crystal	space group	case	theory	remark	result	expt.
titanium dioxide (TiO<sub>2</sub>)	P6<sub>3</sub>/mmc, No. 194	-	rigid-ion Morse (force field)	-	mean atomic volume 23.3 Å^3/atom	TiO2 (P42/mnm): volume = 10.39 Å³/atom (diffraction)
In1 Mg1 P2 Rb1	P-4m2, No. 115	-	PBEsol	-	E<sub>f</sub> -0.41 eV per atom	-
Sn5Ge4Si	R3m	-	AM05	-	mean atomic volume 29.1 Å^3/atom	-
SrCaCu2Se4	P4/mmm	-	MACE-MPA-0 (machine-learned potential)	-	mean atomic volume 24.2 Å^3/atom	-
indium phosphide (InP)	R-3m, No. 166	under an applied pressure of 12 GPa	GLLB-SC	-	hole effective mass (harmonic mean over directions) 0.253 m_e	InP (F-43m) at ambient pressure: hole mass = 0.64 m_e
ordered Hf<sub>0.5</sub>Zr<sub>0.5</sub>O<sub>2</sub>	P-4m2, No. 115	(001) in-plane biaxial strain of +0.5%	PBEsol	-	lowest zone-centre optic mode frequency (negative when imaginary) 86.83 1/cm; ⟨ε<sub>∞</sub>⟩ 5.371	-
Sr2ZrTiO6	P4/mbm	-	PBE+D2	-	computed band-gap energy 2.06 eV	-
Ge4 Ni3 Pd1	Pm, No. 6	(010) in-plane biaxial strain of -1.6%	PET-OMat-S (machine-learned potential)	-	strain-induced change in total energy 2.137 meV/atom; mean in-plane normal stress in the tension-positive convention -1.455 GPa	-
AgCu3Ni2Sn2	Amm2	-	PBEsol	-	N(E) within ~0.2 eV of E<sub>F</sub> 0.466 states/eV per atom	-
tungsten triselenide (WSe<sub>3</sub>)	P4/nmm, No. 129	-	PET-OMAD-S (machine-learned potential)	doubtful: it relaxed to a cell whose proportions differ from the given one's by over 8%	mean atomic volume 32.4 Å^3/atom	-
C1 N1 Na1 O1	R3m, No. 160	-	GW (G0W0 from PBEsol)	-	computed min. direct gap 7.836 eV	-
LiNbSe3	P4mm	-	PBE	doubtful: it relaxed to a cell whose proportions differ from the given one's by over 8%	mean atomic volume 32.6 Å^3/atom	-